MnP-type tungsten phosphide, -1% uniaxial strain along [100] | DFT (PBE) | cell length a 5.697 Å | b-axis length 3.275 Å | c lattice constant 6.276 Å | theoretical density 12.19 g/cm³ | average distance from each atom to its closest neighbor 2.467 Å | d_min(W–first shell) 2.467 Å; vs measured: WP (Pnma): a = 5.717, b = 3.238, c = 6.219 Å (diffraction, on the paper's own axes); unstrained WP (MnP type, Pnma): density = 12.06 g/cm³ (direct density measurement)
Si2N2O (Cmc21), -1% biaxial strain in the (010) plane | PBEsol+D3 | calculated energy gap 5.30 eV